Calculated properties

At the HSE06 hybrid DFT level, a (100) film of La2Rh2Bi (about 8 Å thick (on the ordered crystal's own axes)) shows a theoretical band gap of 0.00 eV.
According to B3PW91, WSeS (Cm, No. 8) has a theoretical band gap of 1.98 eV. Experimentally, WSeS (P3m1) has an optical gap of 1.9 eV (film, 1 layer, 0 K, photoluminescence).